MgAlGaHfO6 in R3 was studied in DD-r²SCANH, where its calculated minimum vertical band gap equals 7.740 eV.

Within r²SCAN, NaMgAsO4 in I-4, tetragonal is found to have a calculated minimum vertical band gap of 4.804 eV.

Within HSE, Ag3TeO3F3 in R3, rhombohedral (remark: doubtful: it relaxed to a cell whose proportions differ from the given one's by over 8%) is found to have a calculated minimum vertical band gap of 1.896 eV.

2H-YCuO2 (-1.5% biaxial strain in the (0001) plane) was studied in r²SCAN, where its calculated minimum vertical band gap equals 3.071 eV.

Zr2Mo3WO16 in P1, triclinic (+1% biaxial strain in the (001) plane, other dimensions held) was studied in HSE, where its calculated minimum vertical band gap equals 4.457 eV.

As6S2Te7 in C2/m, monoclinic was studied in HSE06+D3(BJ), where its calculated minimum vertical band gap equals 0.432 eV.

CsVCl6 in F-43m, cubic was studied in HSE, where its calculated minimum vertical band gap equals 2.165 eV, its polycrystalline shear modulus in the Voigt-Reuss-Hill approximation equals 1.26 GPa, its aggregate Young's modulus Y (VRH) equals 3.45 GPa, its elastic stiffness coefficient c11 equals 5.66 GPa, its elastic stiffness coefficient c12 equals 4.03 GPa and its elastic stiffness coefficient c44 equals 1.68 GPa.

ordered Si0.2Ge0.8 in R-3m, rhombohedral was studied in GFN1-xTB (tight binding) (remark: doubtful: the gap is so narrow that the bands may be crossed or inverted), where its calculated minimum vertical band gap equals 0.122 eV. When Si0.2Ge0.8 (hexagonal (lonsdaleite, 2H) random alloy, P63/mmc) is measured, the band gap is 0.57 eV (nanostructure, 4 K, photoluminescence).

C38H22 in P21/c (at 2 GPa) was studied in HSE06+D3, where its calculated minimum vertical band gap equals 1.963 eV and its orientationally averaged effective hole mass (harmonic average) equals 2.597 m0.

Within HSE, cubic Ba2BiTaO6 is found to have a calculated minimum vertical band gap of 3.652 eV. Measurements on Ba2BiTaO6 (R-3) find a band gap of 3.2 eV (film, 40 nm, optical absorption).

Within TPSSh, BaSrAl4S8 in C222 (+2% biaxial strain in the (100) plane) is found to have a calculated minimum vertical band gap of 4.865 eV.

Be2Zn5S7 in R3m, rhombohedral (+3% biaxial strain in the (0001) plane, other dimensions held) was studied in HSE, where its calculated minimum vertical band gap equals 3.490 eV, its orientationally averaged effective hole mass (harmonic average) equals 0.591 m0, its strain-induced change in total energy equals 18.01 meV per atom and its ⟨σ_∥⟩ (tension positive) equals 4.921 GPa.